CsCl-type TmCd in Pm-3m
functional: SCAN
sound velocity, longitudinal: 3.42 km s⁻¹
transverse sound speed cT: 1.85 km s⁻¹
T_Debye: 207 K

cesium tetrachlorocuprate(II) (Cs2CuCl4) in #62
functional: DFT-r2SCAN
sound velocity, longitudinal: 2.44 km s⁻¹
transverse sound speed cT: 1.18 km s⁻¹
T_Debye: 121 K

spinel FeCr2S4 in Fd-3m
functional: vdW-DF3-opt2
sound velocity, longitudinal: 5.83 km s⁻¹
transverse sound speed cT: 3.11 km s⁻¹
T_Debye: 404 K
observed: Debye temperature = 250 K (cubic spinel, Moessbauer Debye temperature, Moessbauer spectroscopy)

GdRh2Si2 in #139
functional: r2SCAN+D3
sound velocity, longitudinal: 5.99 km s⁻¹
transverse sound speed cT: 3.48 km s⁻¹
T_Debye: 453 K

CsCl-type thallium(I) bromide
functional: DFT (LDA)
sound velocity, longitudinal: 2.48 km s⁻¹
transverse sound speed cT: 1.25 km s⁻¹
T_Debye: 137 K
observed: longitudinal speed of sound = 2.13 km/s (298 K), transverse speed of sound = 1.096 km/s (CsCl type, single crystal, 298 K, Hill average of single-crystal constants, ultrasonic pulse), Debye temperature = 114 K (from elastic constants)

alpha-titanium
functional: revPBE+D3
sound velocity, longitudinal: 6.26 km s⁻¹
transverse sound speed cT: 3.24 km s⁻¹
T_Debye: 428 K
observed: longitudinal speed of sound = 5.99 km/s (298 K), transverse speed of sound = 3.1 km/s (isotropic), Debye temperature = 430 K (approximate value)

AlCNb2 MAX phase
functional: PBE+D3
sound velocity, longitudinal: 7.33 km s⁻¹
transverse sound speed cT: 4.34 km s⁻¹
T_Debye: 588 K
observed: longitudinal speed of sound = 7.12 km/s (by ultrasonic pulse echo, on a polycrystal), transverse speed of sound = 4.306 km/s (polycrystal, ultrasonic speeds of sound), Debye temperature = 577 K (211 MAX phase, from elastic constants)

NaCl-type sodium iodide
functional: LAK
sound velocity, longitudinal: 3.05 km s⁻¹
transverse sound speed cT: 1.74 km s⁻¹
T_Debye: 177 K
observed: longitudinal speed of sound = 2.72 km/s (298 K), transverse speed of sound = 1.518 km/s (NaCl structure, polycrystal, derived from elastic constants and density, VRH average), Debye temperature = 167 K (NaCl structure, 298 K, from elastic constants, from room-temperature elastic constants)

hcp cobalt in #194
functional: optB86b-vdW
sound velocity, longitudinal: 6.45 km s⁻¹
transverse sound speed cT: 3.51 km s⁻¹
T_Debye: 530 K
observed: longitudinal speed of sound = 5.73 km/s (298 K), transverse speed of sound = 3.1 km/s (293 K), Debye temperature = 445 K (hcp)

rocksalt europium(II) sulfide
functional: optB86b-vdW
sound velocity, longitudinal: 4.27 km s⁻¹
transverse sound speed cT: 2.59 km s⁻¹
T_Debye: 287 K
observed: Debye temperature = 208 K (calorimetric, specific heat)

vanadium (V) in #229
functional: r2SCAN+rVV10
sound velocity, longitudinal: 6.10 km s⁻¹
transverse sound speed cT: 2.19 km s⁻¹
T_Debye: 302 K
observed: longitudinal speed of sound = 6023 m/s, or 6.023 km/s (293 K), transverse speed of sound = 2.78 km/s (polycrystal, 293 K), Debye temperature = 380 K (calorimetric, low-temperature limit)

double perovskite barium nickel tungstate
functional: PBE+U
sound velocity, longitudinal: 5.37 km s⁻¹
transverse sound speed cT: 2.97 km s⁻¹
T_Debye: 411 K

cubic triniobium tin
functional: revPBE
sound velocity, longitudinal: 4.75 km s⁻¹
transverse sound speed cT: 1.80 km s⁻¹
T_Debye: 227 K
observed: Debye temperature = 234 K (A15)

A15 vanadium-gallium in #223
functional: AM05
sound velocity, longitudinal: 5.48 km s⁻¹
transverse sound speed cT: 1.63 km s⁻¹
T_Debye: 234 K
observed: Debye temperature = 310 K (A15, calorimetric)

Ni3S2 in R32
functional: optB86b-vdW
sound velocity, longitudinal: 5.94 km s⁻¹
transverse sound speed cT: 3.09 km s⁻¹
T_Debye: 434 K

antiperovskite CMgNi3
functional: DFT-PBE
sound velocity, longitudinal: 6.27 km s⁻¹
transverse sound speed cT: 2.95 km s⁻¹
T_Debye: 431 K
observed: Debye temperature = 287 K (cubic antiperovskite, ceramic, calorimetric, specific heat at 8 T)

orthorhombic antimony triselenide in #62
functional: rev-vdW-DF2
sound velocity, longitudinal: 2.80 km s⁻¹
transverse sound speed cT: 1.51 km s⁻¹
T_Debye: 161 K
observed: Debye temperature = 240 K (orthorhombic)

rocksalt vanadium mononitride
functional: PBE+U
sound velocity, longitudinal: 8.48 km s⁻¹
transverse sound speed cT: 4.99 km s⁻¹
T_Debye: 767 K
observed: Debye temperature = 420 K (B1, calorimetric, computed per mole of metal atoms only, low-temperature specific heat)

Tl2Ba2CaCu2O8 in I4/mmm
functional: AM05
sound velocity, longitudinal: 4.45 km s⁻¹
transverse sound speed cT: 2.48 km s⁻¹
T_Debye: 334 K
observed: Debye temperature = 254 K

CrB-type niobium monoboride
functional: BEEF-vdW
sound velocity, longitudinal: 8.45 km s⁻¹
transverse sound speed cT: 5.20 km s⁻¹
T_Debye: 756 K
observed: Debye temperature = 566 K (0 K)

rhombohedral bismuth(III) telluride in #166
functional: vdW-DF2
sound velocity, longitudinal: 2.39 km s⁻¹
transverse sound speed cT: 1.37 km s⁻¹
T_Debye: 127 K
observed: longitudinal speed of sound = 2.8 km/s (polycrystal, 300 K, resonant ultrasound), transverse speed of sound = 1.55 km/s (polycrystal, 300 K, resonant ultrasound), Debye temperature = 162 K (calorimetric, low-temperature specific heat)

trirutile nickel tantalate
functional: r2SCAN+D4
sound velocity, longitudinal: 6.32 km s⁻¹
transverse sound speed cT: 3.35 km s⁻¹
T_Debye: 487 K

AsCV2 in #194
functional: vdW-DF-cx
sound velocity, longitudinal: 7.55 km s⁻¹
transverse sound speed cT: 4.32 km s⁻¹
T_Debye: 625 K
observed: Debye temperature = 444 K (211 MAX phase, calorimetric)

zincblende indium(III) arsenide
functional: DFT-PBEsol
sound velocity, longitudinal: 4.04 km s⁻¹
transverse sound speed cT: 2.18 km s⁻¹
T_Debye: 236 K
observed: longitudinal speed of sound = 4.2 km/s, transverse speed of sound = 2.35 km/s, Debye temperature = 262 K

cubic Laves phase HfZn2
functional: rev-vdW-DF2
sound velocity, longitudinal: 4.32 km s⁻¹
transverse sound speed cT: 2.38 km s⁻¹
T_Debye: 312 K
observed: Debye temperature = 289 K (calorimetric, low-temperature thermal measurement)

rutile SnO2 in P42/mnm
functional: LAK
sound velocity, longitudinal: 7.03 km s⁻¹
transverse sound speed cT: 3.84 km s⁻¹
T_Debye: 539 K
observed: longitudinal speed of sound = 7.02 km/s (rutile), transverse speed of sound = 3.4 km/s (cassiterite), Debye temperature = 570 K

alpha-divanadium carbide
functional: optB88-vdW
sound velocity, longitudinal: 8.32 km s⁻¹
transverse sound speed cT: 4.48 km s⁻¹
T_Debye: 670 K
observed: V2C (phase not stated): Debye temperature = 490 K (calorimetric, low-temperature specific heat)

Mo2BC in Cmcm
functional: DFT (LDA)
sound velocity, longitudinal: 8.40 km s⁻¹
transverse sound speed cT: 4.81 km s⁻¹
T_Debye: 736 K
observed: Debye temperature = 529 K (orthorhombic, polycrystal, calorimetric, computed per mole of Mo atoms, not per all atoms)

NaBrO3 in P213
functional: revTPSS
sound velocity, longitudinal: 3.76 km s⁻¹
transverse sound speed cT: 2.22 km s⁻¹
T_Debye: 293 K
observed: longitudinal speed of sound = 4 km/s (298 K), transverse speed of sound = 2.235 km/s (cubic, single crystal, 298 K, Hill average of single-crystal constants, adiabatic, ultrasonic pulse), Debye temperature = 217 K (from elastic constants, BrO3 counted as one unit)

orthorhombic iron diselenide
functional: MS2
sound velocity, longitudinal: 5.91 km s⁻¹
transverse sound speed cT: 3.72 km s⁻¹
T_Debye: 478 K
observed: Debye temperature = 366 K (calorimetric)

rutile nickel(II) fluoride
functional: revPBE
sound velocity, longitudinal: 5.72 km s⁻¹
transverse sound speed cT: 2.97 km s⁻¹
T_Debye: 425 K
observed: longitudinal speed of sound = 6.147 km/s (rutile, 300 K, isotropic Hill average from single-crystal elastic constants, ultrasonic pulse), transverse speed of sound = 3.088 km/s (rutile, 300 K, isotropic Hill average from single-crystal elastic constants, ultrasonic pulse), Debye temperature = 459 K (single crystal, from elastic constants)

δ-hafnium mononitride
functional: LAK
sound velocity, longitudinal: 6.04 km s⁻¹
transverse sound speed cT: 3.44 km s⁻¹
T_Debye: 494 K
observed: Debye temperature = 421 K (calorimetric)